[PET-OMat-S (machine-learned potential)] tetragonal intermetallic CoNi2AgAl4 (#123) (remark: without LO-TO splitting): highest-frequency Γ mode without LO–TO splitting = 336 cm^-1
[PW91] hexagonal germanium selenide (GeSe) (#186): calculated electronic band gap = 0.9 eV [measured: GeSe (orthorhombic, Pnma): band gap = 1.14 eV (single crystal)]
[PBE+D3] SiO2 (Cc), -1.5% uniaxial strain along [100]: cell volume per atom = 14 A^3/atom [measured: unstrained SiO2 (Cc): volume = 14.65 Å³/atom (diffraction)]
[PBEsol] trigonal Cd6S5Se (#156): lowest q = 0 optical phonon frequency ν_opt (minus sign if imaginary) = 23.99 cm^-1